First-principles data

Au5HCl4 [I4/mmm, #139] by r²SCAN+D3(BJ) (remark: doubtful: the gap is so narrow that the bands may be inverted) => mean electron mass 0.50 m_e
ReNiAs [F-43m, #216], with the lattice vectors of ReNiSb by GGA-PBEsol => mean distance to the nearest neighbour 2.521 Å, mean distance from the As site to its 4 nearest neighbours 2.521 Å
LiPb2ReO6 [Fm-3m, #225] by rSCAN => energy of formation -1.64 eV/atom
calcium tin oxide [R-3, #148] by GGA-PBEsol => lattice constant a 5.506 Å, lattice constant c 15.23 Å, density 5.151 g/cm³, mean distance to the nearest neighbour 2.106 Å; vs measured: a = 5.487, c = 15.287 Å (diffraction); CaSnO3 (perovskite type, Pnma): density 5.572 g/cm³ (X-ray cell volume)
CsMnI3 [P63/mmc], +3% biaxial strain in the (0001) plane, other dimensions held by GGA-PBE => largest spin moment on one atom 4.233 μB, energy relative to the unstrained cell 4.353 meV/atom, mean in-plane stress, positive in tension 0.555 GPa; vs measured: unstrained CsMnI3 (P63/mmc): ordered moment 3.7 μB (for Mn, at a low temperature, by neutron scattering)
ordered Ta0.25Nb0.75Bi [Pmm2, #25] by GGA-PBEsol => density 11.98 g/cm³, mean distance to the nearest neighbour 2.855 Å, lattice constant a 3.801 Å, lattice constant b 3.819 Å, lattice constant c 12.37 Å, mean distance from the Bi site to its 6 nearest neighbours 2.860 Å
MoSTe [R3m, #160] by r²SCAN+D3(BJ) => volume 21.1 Å³/atom
titanium mononitride, 3 GPa by DFT-LDA => volume 9.0 Å³/atom; vs measured: TiN (Fm-3m) at ambient pressure: volume 9.51 Å³/atom (diffraction)
ordered Cd0.8Hg0.2S [P3m1, #156] by HSE06@PBE => calculated band gap 1.47 eV
TaVO5 [P2/m], +3% biaxial strain in the (001) plane, other dimensions held by GGA-PBEsol => mean distance to the nearest neighbour 1.789 Å, shortest distance from O to its first shell of neighbours 1.660 Å, longest distance from O to its first shell of neighbours 1.965 Å
ordered HgSe0.5Te0.5 [R3m, #160], (10-10) biaxial strain, ε = +1% by GGA-PBEsol => energy relative to the unstrained cell 1.128 meV/atom, mean in-plane stress, positive in tension 0.582 GPa
ordered Sn0.5Ge0.5 [R-3m, #166] by GFN1-xTB (tight binding) (remark: without LO-TO splitting) => top optical phonon 269 cm-1
ottemannite tin sesquisulfide, [010], [001] shear strain component = +2.25% by TASK => calculated smallest direct gap 1.092 eV
Ti3C2Sn [P63/mmc, #194], with the lattice vectors of Ti3C2Ge by r²SCAN => mean distance to the nearest neighbour 2.207 Å, mean distance from the Sn site to its 12 nearest neighbours 2.959 Å
MnBiSbTe4, nanosheet by GGA-PBE => ionization energy 4.57 eV
MoReP2 [P-3m1, #164] by GGA-PBE => density of states within about 0.2 eV of the Fermi level 0.482 states/eV per atom, shear modulus (Hill average) 126.6 GPa, Young's modulus (Hill average) 321.5 GPa, elastic constant C11 320.6 GPa, elastic constant C12 148.6 GPa, elastic constant C13 186.7 GPa
β-silicon nitride by RPBE => calculated band gap 4.12 eV; vs measured: Si3N4 (amorphous): band gap 5.0 eV (approximate value)
CoVBiO6 [P42nm, #102] by PBE+U => largest spin moment on one atom 3.090 μB
LaIn2N3 [P-3m1, #164] by r²SCAN+rVV10+SOC => volume 14.3 Å³/atom
CaV2B2O7 [R-3c, #167] by PBE+U => largest spin moment on one atom 1.870 μB
Zn4SSe2Te [P3m1, #156], (0001) biaxial strain, ε = +2.4% by GGA-PBE => mean electron mass 0.10 m_e
Sb2SSeTe [R3m, #160], +1.5% (0001) biaxial strain, out-of-plane dimension fixed by MACE-MPA-0+D3(BJ) (machine-learned potential) => energy relative to the unstrained cell 3.787 meV/atom, mean in-plane stress, positive in tension 1.461 GPa
cobalt(II) telluride [P63/mmc, #194], with the lattice vectors of CrTe by LAK => net moment 1.17 μB/atom
TaPtS4 [P2/m, #10] by r²SCAN+D3(BJ) => volume 19.9 Å³/atom